Calculated properties

Mn3Fe2Ni in Pmm2; PBE (remark: doubtful: it includes the strain energy of another functional's geometry); formation energy 0.03 eV per atom
wolframite-type ScTaO4 in P2/c, under biaxial strain of +1.6% in the (100) plane, other dimensions fixed; PBEsol; mean distance to the nearest neighbour 1.969 Å; shortest distance from O to its first shell of neighbours 1.908 Å; longest distance from O to its first shell of neighbours 2.183 Å
NaBS2 in R3m; PET-OMAD-S (machine-learned potential); volume 17.5 Å³ per atom [observed: NaBS2 (R-3c): volume = 20.65 Å³/atom (diffraction)]
NaLi2F3 in I4/mmm, +1% uniaxial strain along [001]; SevenNet-l3i5 (machine-learned potential); energy relative to the unstrained cell 0.256 meV/atom; uniaxial stress, positive in tension 0.783 GPa
2H-WSe2 in P63/mmc, at 4 GPa; rev-vdW-DF2; change in volume -6.725 %
Sr2TiCrTe6 in P-3m1; PBEsol; net magnetic moment 0.27 μB per atom
Li2Cr3SeO8 in R-3m; revTPSS (remark: doubtful: it includes the strain energy of another functional's geometry); formation energy -1.74 eV per atom
Ba2PbTiO6 in Pmm2, uniaxially strained by -3.6% along [100]; PBE0; computed smallest direct gap 2.760 eV
Cu2GaInO4 in P-3m1; r2SCAN (remark: without LO-TO splitting); highest zone-center phonon frequency 740 cm⁻¹
Mg4CuO5 in I4/mmm; r2SCAN (remark: doubtful: it includes the strain energy of another functional's geometry); formation energy -2.54 eV per atom
Li2CdSn in Fm-3m; PBEsol; volume 18.1 Å³ per atom
w-BN in P6_3mc; LAK; computed band gap 6.27 eV [observed: BN (h-BN, P63/mmc): band gap = 6.1 eV]
Ta2VSi6 in C222; PET-OMat-S (machine-learned potential); formation energy -0.46 eV per atom
Y2GaBN4 in P3m1, at 3 GPa; PBE; mean electron effective mass 0.16 electron masses
ScSbTe3 in P3m1; r²SCAN+SOC (remark: doubtful); mean electron effective mass 1.74 electron masses
cubic LaOF in F-43m; BLYP; energy relative to the R-3m structure 52.13 meV/atom
HfTiRuN3 in P3m1; PET-OMAD-S (machine-learned potential); elastic constant C44 159.4 GPa; Poisson's ratio (Hill average) 0.250; longitudinal speed of sound in a polycrystal 6.768 km/s; transverse speed of sound in a polycrystal 3.909 km/s; elastic Debye temperature 598.6 K
AgCuAuSn in F-43m; PBEsol; volume 17.1 Å³ per atom
cubic Cu2Te, under 6 GPa; PBE (remark: doubtful); density of states within about 0.2 eV of the Fermi level 0.040 states/eV per atom
Sr4Al2TaNbO12 in I4/mmm; MACE-MPA-0 (machine-learned potential); bulk modulus 160 GPa
NaBiS2 in R-3m, (0001) in-plane biaxial strain of -1.6%; LDA; hole mass (harmonic mean over directions) 1.121 m_e; energy relative to the unstrained cell 3.795 meV/atom; mean in-plane stress, positive in tension -1.687 GPa
Ir8GeSi7 in R3; PBE; formation energy -0.52 eV per atom
SnSi3 in Fmm2; PET-OMat-S (machine-learned potential); bulk modulus 63 GPa
Hf3ZrO8 in Amm2, uniaxially strained by +1.6% along [100]; PBE; mean electron effective mass 0.86 electron masses